With PBE+D3(BJ), we obtain for the (11-20) BiPbAg2Li4 surface (space group R3m, #160) (9.4 Å thick layer) a work function of 4.03 eV.
Calculations on a neutral vacancy on the nitrogen sublattice (next to 4 Mo and 2 W) in ordered W0.5Mo0.5N (space group Pmm2, #25) (pure-element reservoirs, 32-atom supercell) with PBEsol yield a formation energy of 0.38 eV.
Calculations on the (0001) surface of Ni2O3 (space group R-3c) (6.6 Å film) with HSE06 yield a largest spin moment on one atom of 1.412 μB.
Calculations on zinc blende CdO with SevenNet-l3i5 (machine-learned potential) yield a volume of 17.1 Å³ per atom. As measured, CdO (Fm-3m) has a volume of 12.94 Å³/atom (diffraction).
Calculations on a slab cut parallel to the (001) plane of CaCl2 (thickness ~10 Å, Ba replacing the outermost Ca atoms) with PBEsol yield an ionization potential of 5.38 eV.
Calculations on a 2D form of SnTiHf2S8 (space group Cm, #8) (N = 2 layers) with PBE+D3(BJ) yield a mean distance to the nearest neighbour of 2.491 Å, a height between the outermost atoms of 8.803 Å and a mean spacing of the layers of 5.762 Å.
Calculations on the (11-20) ZnCdMgO3 surface (space group P3m1, #156) (7.9 Å thick layer) with PBE yield a calculated smallest direct gap of 0.936 eV.
With PBE+D3(BJ), we obtain for a phosphorus-on-antimony substitution (site 5 of 5) in Al4Ga4As3Sb5 (space group P1, #1) (1 in every 10 substituted) a calculated gap between filled and empty levels of 0.000 eV.
With r2SCAN, we obtain for the (10-10) Ag4SrSb2 surface (space group R-3m, #166) (6.8 Å thick layer) a surface energy of 0.87 J/m².
Calculations on a sheet of Hf2Se3S (space group Cm) (2 layers) with PET-OMat-S+D3(BJ) (machine-learned potential) yield a cleavage energy of 0.43 J/m².
With PBE, we obtain for a chlorine-on-sulfur substitution in CaS (space group R-3m, #166) (doped at 1 in 16, biaxially strained by +1.2% in the (111) plane) a lattice constant a of 4.086 Å, a lattice constant c of 9.809 Å, a mean distance from the doped site to its 6 nearest neighbours of 2.975 Å and a change in volume per atom of -0.186 %.
With HSE06, we obtain for the (100) SnMg2SiN4 surface (space group I-4, #82) (9.4 Å thick layer) a calculated band gap of 0.48 eV.
With MACE-MPA-0 (machine-learned potential), we obtain for SnNbSe3S (space group Pm, #6) (remark: doubtful: it includes the strain energy of another functional's geometry) a formation energy of -0.56 eV per atom.
Calculations on NbMoSe2Te2 (space group P-6m2) with r2SCAN yield a density of states within about 0.4 eV of the Fermi level of 0.494 states/eV per atom.
With PBEsol, we obtain for BiSbSe3 (space group Cc) a formation energy of -0.23 eV per atom.
Calculations on a sheet of WMoSe4 (space group Pmmn) (2 layers) with LAK yield an ionization potential of 5.17 eV.